First-principles data

Ge3Si11 in Imm2, at 3 GPa by r2SCAN+rVV10 → conduction-band effective mass 0.28 m₀
Al2 C1 N1 Zr4 in P$\bar{3}$1m, trigonal by r²SCAN → density of states N(E) averaged over approximately E$_F$ ± 0.4 eV 0.336 states/eV per atom
Ba1 Mn1 Sb2 in I4/mmm, tetragonal, under 4 GPa pressure by r²SCAN → magnetization M 0.00 Bohr magnetons per atom
As1 Lu1 Se2 Te2 in P$\bar{6}$m2, hexagonal by PBE+D3(BJ) → density of states N(E) averaged over approximately E$_F$ ± 0.2 eV 0.743 states/eV per atom
Ge2 La1 Pd2 in I4/mmm, tetragonal, under 6 GPa pressure by r²SCAN → density of states N(E) averaged over approximately E$_F$ ± 0.2 eV 0.486 states/eV per atom
Mg1 O4 Zn3 in P3m1, trigonal, (0001)-plane biaxial strain: +1%, cell clamped out of plane by PBE → ⟨d$_{NN}$⟩ 2.013 Å, shortest bond length from Mg to its first coordination sphere 2.001 Å, largest Mg–ligand distance in the first coordination shell 2.012 Å
PbHgTe2 in R-3m by LDA → computed bandgap energy 0.00 eV
Co2 Ir1 Mn2 Ta1 in Pmma, orthorhombic by PBE → ΔH$_f$ -0.08 eV per atom
Hg1 S1 in P6$_3$mc, hexagonal, P63mc (form 2) before relaxation by HSE06 → computed bandgap energy 0.41 eV; vs experimental value: Hg1 S1 (P3221): band gap 2.0 eV
cubic SrTiO3 in Pm-3m, +1.5% shear strain between [110] and [001] by rigid-ion Morse (force field) → minimum optical phonon frequency ω$_{min}$ at the Γ point (imaginary modes negative) 163.8 1/cm
Mo1 O9 W2 in P$\bar{3}$m1, trigonal, +1.6% uniaxial deformation along [0001] by HSE06@PBE → computed bandgap energy 1.92 eV
Pb2 S1 Se1, nanosheet by PBEsol (remark: doubtful: the k-points may have missed a band edge, or a crossing of bands) → E$_{vac}$ − E$_{VBM}$ 4.49 eV
Nb1 W7 in P$\bar{4}$m2, tetragonal by PBEsol → density 17.74 g/cm3, ⟨d$_{NN}$⟩ 2.596 Å, lattice parameter a 5.061 Å, c-axis length 5.042 Å, ⟨d⟩ from the Nb site to its 14 NNs 2.938 Å
Pt1 Se2 Zn1 in P$\bar{3}$m1, trigonal by TPSS (remark: doubtful: it includes the strain energy of another functional's geometry) → ΔH$_f$ -0.14 eV per atom
MnCoIr in Imma by PBEsol (remark: not the ground state) → volume 13.4 Å^3/atom
VMnFe4 in P-6m2, +3% biaxial strain in the (0001) plane by PBEsol (remark: doubtful) → volume 11.9 Å^3/atom
N8 Si3 Sn3 in R3, rhombohedral by LDA → direction-averaged hole mass m$_h$ (harmonic mean) 1.687 m₀
Ag1 Al9 Cu1 Ir1 in P4mm, tetragonal by PBEsol → density of states N(E) averaged over approximately E$_F$ ± 0.4 eV 0.343 states/eV per atom
In4 Pb1 Te7 in P$\bar{3}$m1, trigonal, with the lattice vectors of PbBi$_4$Te$_7$ by LDA → density of states N(E) averaged over approximately E$_F$ ± 0.4 eV 0.340 states/eV per atom
Co2 Fe1 in P$\bar{6}$m2, hexagonal by LDA (remark: doubtful) → density of states N(E) averaged over approximately E$_F$ ± 0.2 eV 1.541 states/eV per atom, spin polarisation near the Fermi level -5.76 %, largest local spin magnetic moment μ$_{spin}$ 1.459 μ_B
Cd2 S1 Se3 Sn2 in R3m, rhombohedral by PET-MAD-S 1.6 (machine-learned potential) → elastic modulus C$_{44}$ 27.41 GPa
O8 Si2 Sn1 Ti1 in Immm, orthorhombic by MACE-MPA-0 (machine-learned potential) → volume 9.7 Å^3/atom
Hf5 N8 Si1 in F$\bar{4}$3m, cubic by SevenNet-0+D3(BJ) (machine-learned potential) → ΔH$_f$ -1.66 eV per atom
K4AlTaCl12 in R-3m by PET-MAD-S 1.6 (machine-learned potential) → volume 27.5 Å^3/atom